Simulation summary

Ti$_2$RhCuAl$_2$ (No. 187) was studied in MACE-MPA-0 (machine-learned potential), where its lowest optical-branch frequency at the BZ center (negative for an imaginary mode) equals 42.67 1/cm.

In$_2$Ga$_2$S$_3$Se (No. 156) (pressurized to 3 GPa) was studied in HSE06+D3, where its calculated min. direct gap equals 1.914 eV.

Within AM05, W$_2$Al$_2$SO$_7$ (No. 44) (remark: doubtful: the cell and its end members may not have kept one structure) is found to have an alloy formation enthalpy from the Cmmm parent compounds WAlO$_4$ and WAlS$_4$ of 196.6 meV atom⁻¹.

Within PBEsol, Mg2Be2SSe3 (P3m1) is found to have a lowest optical-branch frequency at the BZ center (negative for an imaginary mode) of 33.75 1/cm, a direction-averaged optical dielectric constant of 5.307, an orientationally averaged refractive index in the long-wavelength limit of 2.304 and a birefringence n$_∥$ − n$_⊥$ relative to the optic axis of 0.002.

Within LDA (VWN), Mg$_2$Co$_3$Ga (No. 166) (+1% equibiaxial strain in (0001)) is found to have a DOS near E$_F$ (about ±0.2 eV) of 1.052 states/eV per atom, a spin polarization near the Fermi level of -57.92 % and a maximum local spin moment of 1.207 μB.

Within PBEsol, L21 MnFe$_2$Si (uniaxial [001] strain of +1.5%) is found to have a V/N of 11 Å3/atom. Experiment gives unstrained MnFe2Si (Fm-3m) a volume of 10.92 Å³/atom (diffraction).

GaAl2N2P (I-4m2) was studied in revTPSS (remark: doubtful: it includes the strain energy of another functional's geometry), where its formation energy equals -0.6 eV atom⁻¹.

InNiSe2 (P-6m2) was studied in MACE-MPA-0 (machine-learned potential), where its V/N equals 22 Å3/atom.